ScHfTaO6 (P-31c) / r²SCAN / V/N 12.1 Å³ per atom
dibismuth tetroxide (I4_1/amd) / PET-OMAD-S (machine-learned potential) / V/N 17.4 Å³ per atom; vs measured: BiO2 (P21/m): volume = 23.80 Å³/atom (298 K, diffraction)
germanium(IV) selenide (Fdd2) / PET-OMat-S+D3(BJ) (machine-learned potential) / V/N 29.0 Å³ per atom
CdZnTe2 (P-4m2), +2% uniaxial strain along [110] / r²SCAN / V/N 31.9 Å³ per atom
Cd3Hg2STe4 (R3m) / vdW-DF3-opt2 / V/N 33.5 Å³ per atom
MoWPt4 (C2/m), +1.6% biaxial strain in the (100) plane / GGA-PBEsol / V/N 15.2 Å³ per atom
PbP (R-3m) / rev-vdW-DF2 / V/N 29.0 Å³ per atom
Ta2CrFeRu2 (C2/m), +3% uniaxial strain along [100] / GGA-PBEsol / V/N 14.2 Å³ per atom
AgAu2InSn2 (P-4m2) / SevenNet-0 (machine-learned potential) / V/N 24.3 Å³ per atom
CrOF2 (P4/mmm) / AM05 (remark: not the ground state) / V/N 12.8 Å³ per atom
monoclinic barium bismuth oxide (C2/m), +3% uniaxial strain along [001] / GGA-PBEsol / V/N 16.5 Å³ per atom; vs measured: unstrained BaBiO3 (C2/m): volume = 16.42 Å³/atom (diffraction)
α-Mg2V2O7 (P21/c), -3% uniaxial strain along [010] / DFT-LDA / V/N 11.2 Å³ per atom; vs measured: unstrained Mg2V2O7 (P21/c): volume = 11.74 Å³/atom (diffraction)